Calculations on BaSr2O3 (space group C2/m) with MACE-MPA-0 (machine-learned potential) yield a formation energy of -2.75 eV/atom.
With HSE06+D3, we obtain for CHN5O3 (space group Cc) (-0.8% uniaxial strain along [001]) a computed band gap of 4.85 eV.
Calculations on ScOI (space group C2/m) (-3% biaxial strain in the (100) plane) with rVV10 yield a volume of 21.7 Å³/atom.
Calculations on barium niobium oxide (Ba2Nb5O9) (space group P4/mmm) (+3% biaxial strain in the (001) plane, other dimensions held) with HSE06 yield a computed band gap of 0.00 eV.
Calculations on tin hafnium oxide (Sn3HfO8) (space group C222) with mBJ (remark: doubtful) yield a hole mass (harmonic mean over directions) of 3.876 m_e.
Calculations on BaZrPbO5 (space group C2/c) with r²SCAN yield a volume of 16.7 Å³/atom.
Calculations on hafnium zirconium cobalt silicide (HfZrCoSi2) (space group I-4m2) with LDA yield a formation energy of -0.53 eV/atom.
Calculations on ZrK2PoO6 (space group P4/mmm) (P4/mmm order with 67% unlike pairs) with LDA yield a density of states within about 0.4 eV of the Fermi level of 0.371 states/eV per atom.
Calculations on Zn5MgSe2Te4 (space group P3m1) (+0.75% uniaxial strain along [1-100]) with M06-SX yield a computed smallest direct gap of 1.733 eV.
With SevenNet-l3i5 (machine-learned potential), we obtain for Lu5Se4P (space group I4/mmm) a bulk modulus of 84 GPa.
Calculations on gallium oxide (Ga2O3) (space group Pnma) (+1.5% uniaxial strain along [100]) with PET-OMat-S+D3(BJ) (machine-learned potential) yield a volume of 11.9 Å³/atom. Measurements on unstrained Ga2O3 (C2/m) find a volume of 10.44 Å³/atom (273 K, diffraction).
With PET-OMat-S (machine-learned potential), we obtain for sodium lithium calcium bromide (NaLiCa2Br6) (space group R3) (remark: without LO-TO splitting) a highest zone-center phonon of 222 cm-1.
Calculations on NbHfBaNaO6 (space group F-43m) with SevenNet-0 (machine-learned potential) yield a volume of 13.9 Å³/atom.
Calculations on LiNa2F4 (space group Fd-3m) with LDA yield a density of states within about 0.4 eV of the Fermi level of 1.676 states/eV per atom.
With PBEsol, we obtain for FeHf2Si2 (space group Immm) a bulk modulus of 184 GPa.
Calculations on intermetallic Cu3AuMg6 (space group Amm2) with r²SCAN yield a formation energy of -0.18 eV/atom.
Calculations on intermetallic IrNiZn6 (space group Pmm2) with HISS yield a density of states within about 0.2 eV of the Fermi level of 0.224 states/eV per atom.
With r²SCAN, we obtain for Sn2Zn4SeTe5 (space group P3m1) (remark: doubtful: it includes the strain energy of another functional's geometry) a formation energy of -0.26 eV/atom.
Calculations on Al3B3N4As2 (space group P3m1) with HSE06 yield a volume of 10.9 Å³/atom.
With v2-sregTM, we obtain for TiMnAs (space group P-62m) (spins up-up-down) a computed band gap of 0.00 eV.
Calculations on intermetallic CuAuLi8 (space group I41/a) (+1% biaxial strain in the (001) plane) with r²SCAN yield a density of states within about 0.4 eV of the Fermi level of 0.346 states/eV per atom.
With PBEsol, we obtain for FePt (space group R-3m) a lattice constant a of 2.686 Å, a lattice constant c of 12.97 Å, a density of 15.42 g/cm³ and a mean distance to the nearest neighbour of 2.661 Å. In experiments on FePt (P4/mmm), the density is 15.5 g/cm³ (equiatomic permanent-magnet alloy).
With PET-OMAD-S+D3(BJ) (machine-learned potential), we obtain for strontium thallium phosphide (SrTl2P2) (space group P63/mmc) a volume of 26.0 Å³/atom.
With r²SCAN, we obtain for intermetallic Ti2Cu2WRu3 (space group P4mm) (on the lattice of Ta2Ti2WRu3) a bulk modulus of 86 GPa.